spinel Y$_{2}$ZnS$_{4}$ | PET-OMat-S+D3(BJ) (machine-learned potential) | polycrystalline longitudinal sound velocity 5.318 km/s | aggregate shear-wave velocity V$_{S}$ 2.690 km/s | θ$_{D}$ from the mean sound velocity 315.3 K
GeS$_{2}$ (germanium disulfide) (#154), (0001) surface, 9.2 Å thin film | DFT (PBE) | specific surface energy 0.41 J m-2
B1 O4 Sb1 (#82), (100) surface, 7.2 Å thin film | HSE06@PBE | conduction band minimum below the vacuum level 3.18 eV
ZrGeO4 (I41/a), (001) surface, 5.3 Å film | DFT (PBE) (remark: doubtful: it includes the strain energy of another functional's geometry) | specific surface energy 0.92 J m-2
Bi1 Sb3 Se3 Te3 (#8), two-dimensional crystal, 2-layer slab | vdW-DF | calculated bandgap 0.44 eV
Hg1 S4 Se4 Zn7 (#6) | DFT (PBE) | cell volume per atom 22.7 A^3/atom
C1 Fe3 In1 (#221) | DFT (PBEsol) | lattice parameter a 3.814 angstrom
HfTiSi2 (Pmn21), (100) surface, 7.4 Å film | DFT (PBE) | work function 3.76 eV
Al2MnCu (P4/mmm), (110) surface, 6.0 Å film | optB88-vdW | work function 4.53 eV
Cl2 Nb1 S2 (#12), two-dimensional crystal, 2-layer slab | DFT (PBE) | ionization potential 5.51 eV
Hf2 Ni1 Si8 Ti1 (#6), neutral $\mathrm{Hf_{i}}$ center, simulation box of 24 atoms | DFT (PBEsol) | density of states within about 0.4 eV of the Fermi energy 0.386 states/eV per atom
H1 Mo1 P1 (#187), (11$\bar{2}$0) surface, 9.1 Å thin film | DFT (PBE) | density of states within about 0.2 eV of the Fermi energy 0.403 states/eV per atom
B4 magnesium oxide | DFT (PBEsol) | cell volume per atom 11.8 A^3/atom; vs measured: MgO (Fm-3m): volume 9.33 Å³/atom (298 K, diffraction)
Y3Al2InN6 (P31m), O substituting for N (next to 1 In and 3 Y), 16.7% O | DFT-LDA (remark: doubtful: the moment doesn't fit the electron count, so bands are partly filled on this k-mesh) | net magnetic moment of the simulation cell (spin only) 0.632 μB | largest single-site spin moment (m$_{max}$) 0.083 μB
CoCu2 (I4/mmm) | DFT (PBEsol) | bulk elastic modulus 187 GPa
Li3Cl2I (I4/mmm) | DFT (r2SCAN) | lattice parameter a 3.915 angstrom | crystallographic density D$_{x}$ 2.950 g/cm^3
Cu1 O1 S1 Sr1 (#6), $\mathrm{Se_{S}}$ center (next to 1 Cu), sublattice concentration 1/8 | DFT (r2SCAN) (remark: doubtful: it includes the strain energy of another functional's geometry) | energy of substitution 0.39 eV
N3 Na1 Si2 (#36), $\mathrm{Cd_{Na}}$ center, 25% Cd substitution | hybrid DFT (HSE06) (remark: doubtful) | net magnetic moment of the simulation cell (spin only) 0.333 μB | largest single-site spin moment (m$_{max}$) 0.112 μB
Pb6 S5 Se1 (#12), (100) surface, 12.8 Å thin film | LAK (remark: doubtful: it includes the strain energy of another functional's geometry) | specific surface energy 0.28 J m-2
Hf1 Mo1 P2 (#44), (010) surface, 6.8 Å thin film | DFT (PBE) | density of states within about 0.2 eV of the Fermi energy 0.669 states/eV per atom
Al1 Ga1 In2 N4 (#6) | DFT (r2SCAN) (remark: doubtful: it includes the strain energy of another functional's geometry) | energy of mixing ΔE$_{mix}$ (reference states: Ga$_{3}$AlN$_{4}$ and In$_{3}$AlN$_{4}$, both in space group Pm) -1.671 meV/atom
Mo1 Nb1 Se4 (#187), $\mathrm{Sb_{Se}}$ center (next to 3 Mo), 25% Sb substitution | optB88-vdW | density of states within about 0.4 eV of the Fermi energy 0.805 states/eV per atom
ordered Ga$_{0.75}$Al$_{0.25}$As (#156), (11$\bar{2}$0) surface, 8.1 Å thin film | DFT (PBEsol) | calculated smallest valence-to-conduction band gap at the same k-point 1.613 eV; vs measured: Ga0.75Al0.25As (alloy, F-43m): band gap 1.81 eV (film, 300 K, direct, reflectivity)
ordered Sn$_{0.5}$Ge$_{0.5}$O$_{2}$ (#65), (010) surface, 9.8 Å thin film | DFT (PBEsol) | ionization potential 7.19 eV